DFT results

ZrNiH [Cmcm, no. 63], b > c > a / r²SCAN / a-axis length 3.361 Å / cell length b 10.493 Å / unit cell dimension c 3.898 Å [measured: a = 3.367, b = 10.313, c = 4.063 Å (diffraction, on the paper's own axes)]
polar Pca2₁ Hf0.5Zr0.5O2 containing Mg on 3.12% of cation sites together with compensating O-site vacancies on 1.56% of O sites, biaxially strained (+2%) (001) film, one Zr16Hf15MgO63 special quasi-random supercell, monodomain state, direction 1 the long axis and direction 3 the polar axis, with P measured from fluorite / r²SCAN+rVV10 / e33^clamped-ion 0.56 C/m2 / internal-strain part of the piezoelectric stress constant e33 -2.53 C/m2 / elastic constant C33 without internal-strain relaxation 414 GPa
the aqueous oxidation of the Ge-Si bond of Ge(SiH3)3-SiH3 (a cluster model of SiGe) by H2O2, 3 further explicit waters, etchant at 1 mol/L, one-step oxidation / LC-ωPBE-D3(BJ)/SMD//B3LYP-D4 (remark: this method missed its lab check; the change with temperature is unreliable; ωB97M-V's barriers for Ge and SiGe are far above those from measured etch rates) / log10 of the pseudo-first-order Eyring rate constant per bond in s⁻¹ at 80 °C and 1 mol/L etchant -9.5
V_O in a-In-Ga-Zn-O (In:Ga:Zn = 4:2:3), averaged over sites, EF = CBM, ½O2 reference / DD-PBE0 (remark: a learned potential made the glass; not checked against measurements; some of its traps are shallow in r2SCAN, and may ionise in a larger cell) / charged-state formation energy (q = 0) 3.50 eV
initially bare AlN(10-10), after adsorbing 4.3 HCl per nm², 0.93 nm² cell / rev-vdW-DF2//r²SCAN+rVV10 / shift of the vacuum level from the unmodified surface, relative to the potential deep in the slab 1.55 eV
+2 charge state of the peroxide created when holes self-trap in amorphous 1:1:2 In-Ga-Zn oxide, mean across valence-band-edge sites, εF at the CBM, defect-free film as reference / r²SCAN (remark: a learned potential made the glass; not checked against measurements, and a related check on crystals missed) / charged-state formation energy (q = +2) 3.26 eV
the gas-phase dissociation Rh(dmae) → Rh + dmae, dmae: 2-dimethylaminoethoxo / PBE0-D3(BJ)//ωB97X-D3(BJ) (remark: not checked against measurements; a ground state's spin is unsure; an atom's spin-orbit lowering may be too small) / bond strength (BDE, 0 K) 2.99 eV
the aqueous cleavage of the Ge-N bond of Ge(OH)3-NH2 (a cluster model of the oxidised surface of a nitride of Ge) by HF, 3 further explicit waters, etchant at 1 mol/L, associative path / B3LYP-D4/C-PCM (remark: this method missed its lab check; a structure keeps a stray imaginary mode) / Gibbs free energy rise ΔG (25 °C, between the two barrier-defining points of ωB97M-V) 36.5 kJ mol⁻¹
isolated system of one neutral technetium atom and one neutral bismuth atom, lowest electronic state found, interaction energy divided by the bare nuclear Coulomb repulsion / scalar-relativistic r²SCAN (remark: not checked against measurements) / V(r)/[Z₁Z₂e²/(4πε₀r)] at a separation of 0.9 Å 0.00842 / V(r)/[Z₁Z₂e²/(4πε₀r)] at a separation of 1 Å 0.00598 / V(r)/[Z₁Z₂e²/(4πε₀r)] at a separation of 1.1 Å 0.00431
freestanding HfO2 membrane with (011) faces and 7 cation layers, derived from the monoclinic P21/c polymorph, clean surface / r²SCAN+rVV10 (remark: not checked against measurements) / eff. coordination no., cation layer 7 from the higher-vacuum-level side 5.3
an O vacancy near the interface of Al2O3 on 4H-SiC(0001), 5.3 Å into the amorphous Al2O3 from interface 2, the C face, (000-1), of 4H-SiC against Al2O3, at a site bonded to 3 Al / HSE06 (remark: one site in one model; this method missed its lab check) / isotropic 27Al hyperfine splitting constant of the atom bearing the most spin density, in the +1 charge state 815.4 MHz
amorphous In-Ga-Zn oxide (In:Ga:Zn = 1:3:2), O atom (bonded to 2 In and 1 Ga at 1.80 to 2.08 Å), defect-free, quenched sample 5 / LAK on r²SCAN geometries (remark: such values missed their lab check; a learned potential made the glass) / C_Q(¹⁷O) 4.86 MHz